Simulation summary

Calculations on a (0 1 0)-oriented LaAu surface in Cmcm (22.7-Å-thick slab) with DFT (LDA) (remark: doubtful: it includes the strain energy of another functional's geometry) yield a γ$_{surf}$ of 0.89 J/m². In the lab, TiS2 (C2/m) shows a volume of 39.12 Å³/atom (diffraction). Calculations on TiS$_2$ (titanium(IV) sulfide) in I$\bar{4}$2d with DFT-PBEsol yield a mean atomic volume of 24.0 Å³/atom.